First-principles data

formula  symmetry  system  theory  remark  result  measured
orthorhombic BiBa4I5  Immm  neutral Ba monovacancy (6-fold site), 30-atom cell  HSE06  -  calculated widest gap near the Fermi level 1.013 eV; calculated gap between filled and empty levels 0.778 eV; net spin moment of the cell 2 μB; largest spin moment on one atom 0.591 μB  -
gahnite (zinc aluminate)  -  -  DD-RSH-CAM  -  calculated widest gap near the Fermi level 8.121 eV; calculated gap between filled and empty levels 8.121 eV  -
BiSeBr  -  sheet  HISS  -  calculated widest gap near the Fermi level 2.468 eV; calculated gap between filled and empty levels 2.468 eV  -
orthorhombic PdRb2O2  Immm  -  r2SCAN  -  calculated widest gap near the Fermi level 1.527 eV; calculated gap between filled and empty levels 1.527 eV  -
trigonal ordered Mg0.25Cd0.125Zn0.625O  P3m1  neutral Cd monovacancy, 64-atom cell  vdW-DF-cx  doubtful: the moment doesn't fit the electron count, so bands are partly filled on this k-mesh  calculated widest gap near the Fermi level 0.455 eV; calculated gap between filled and empty levels 0.000 eV  -
vacancy-ordered double perovskite cesium hexachlorotellurate  Fm-3m  -  PBE0@PBE  -  calculated widest gap near the Fermi level 4.203 eV; calculated gap between filled and empty levels 4.203 eV  optical gap 3.15 eV (powder, 300 K, UV-vis absorption)
tetragonal scandium oxyfluoride (ScOF)  P4_12_12  S substitutional on O, 1 in 16  r2SCAN  -  calculated widest gap near the Fermi level 3.581 eV; calculated gap between filled and empty levels 3.581 eV  -
tetragonal MnLiCsTe2  I-4m2  neutral Li self-interstitial, 45-atom cell  AM05  not the ground state  calculated widest gap near the Fermi level 0.725 eV; calculated gap between filled and empty levels 0.000 eV  -
orthorhombic ordered Mg0.5Zn0.5O  Pmc2_1  neutral O monovacancy (site 2 of 2), 32-atom cell  r²SCAN0  -  calculated widest gap near the Fermi level 4.240 eV; calculated gap between filled and empty levels 4.240 eV  Mg0.5Zn0.5O (alloy, P63mc): band gap 4.5 eV (film)
trigonal Zn2HgSeTe2  P3m1  neutral Hg on the Zn site (site 4 of 4), 36-atom cell  r²SCANh  -  calculated widest gap near the Fermi level 0.433 eV; calculated gap between filled and empty levels 0.433 eV  -
laitakarite (Bi4Se3)  -  -  B3PW91  doubtful  calculated widest gap near the Fermi level 0.481 eV; calculated gap between filled and empty levels 0.481 eV  -
monoclinic ordered Sc0.75In0.125Al0.125N  Cm  neutral Sc monovacancy (site 5 of 6), 32-atom cell  rev-vdW-DF2  -  calculated widest gap near the Fermi level 1.095 eV; calculated gap between filled and empty levels 0.000 eV  -
triclinic Cs2PSe5  P-1  Te substitutional on P, 1 in 4  DD-PBE0  doubtful  calculated widest gap near the Fermi level 1.350 eV  -
delafossite copper gallium oxide  -  Re substitutional on Ga, 25% Re  TM  doubtful: the moment doesn't fit the electron count, so bands are partly filled on this k-mesh  calculated widest gap near the Fermi level 0.275 eV; calculated gap between filled and empty levels 0.000 eV  undoped CuGaO2 (R-3m): band gap 2.55 eV (powder, optical absorption)
WSTe  Cm  -  HSE06  -  calculated widest gap near the Fermi level 0.927 eV; calculated gap between filled and empty levels 0.927 eV  -
Zn6SSe5  Pmm2  neutral O interstitial, 24-atom cell  RS-DDH  -  calculated widest gap near the Fermi level 2.468 eV; calculated gap between filled and empty levels 2.468 eV  -
orthorhombic GaZn2NO2  Cmc2_1  -  evGW0@r²SCAN  -  calculated widest gap near the Fermi level 2.306 eV; calculated gap between filled and empty levels 2.306 eV  -
orthorhombic HgEuGeSe4  Ama2  Ga substitutional on Ge, 1 in 4  PBEsol  -  calculated widest gap near the Fermi level 0.467 eV; calculated gap between filled and empty levels 0.000 eV  undoped HgEuGeSe4 (orthorhombic, Ama2): band gap 1.97 eV
monoclinic wolframite scandium niobate  -  -  evGW0@r²SCAN  -  calculated widest gap near the Fermi level 5.644 eV; calculated gap between filled and empty levels 5.644 eV  band gap 4.8 eV (monoclinic wolframite-type, powder, UV-vis diffuse reflectance)
orthorhombic VCuMgO4  Cmcm  Zr substitutional on vanadium, 1 in 4  HSE06  -  calculated widest gap near the Fermi level 1.480 eV; calculated gap between filled and empty levels 0.000 eV; net spin moment of the cell 1 μB; largest spin moment on one atom 0.396 μB  -
24R-silicon carbide  R3m  W substitutional on Si (site 4 of 8), 4.17% W  HSE06  -  calculated widest gap near the Fermi level 1.108 eV; calculated gap between filled and empty levels 0.462 eV; net spin moment of the cell 2 μB; largest spin moment on one atom 0.953 μB  undoped SiC (24R, R3m): band gap 2.73 eV (8 K, exciton energy gap)
orthorhombic barium metasilicate  -  -  GW (G0W0 from r²SCAN)  -  calculated widest gap near the Fermi level 6.888 eV; calculated gap between filled and empty levels 6.888 eV  -
trigonal zinc sulphide (ZnS)  P3m1  W substitutional on Zn (site 3 of 8), 1 in 24  HSE06  -  calculated widest gap near the Fermi level 1.976 eV; calculated gap between filled and empty levels 0.823 eV  undoped ZnS (zincblende, F-43m): band gap 3.7 eV (300 K)
rhombohedral Ga2Zn3Se6  R3  In substitutional on Zn, 1 in 9  r2SCAN  -  calculated widest gap near the Fermi level 1.498 eV; calculated gap between filled and empty levels 0.000 eV  -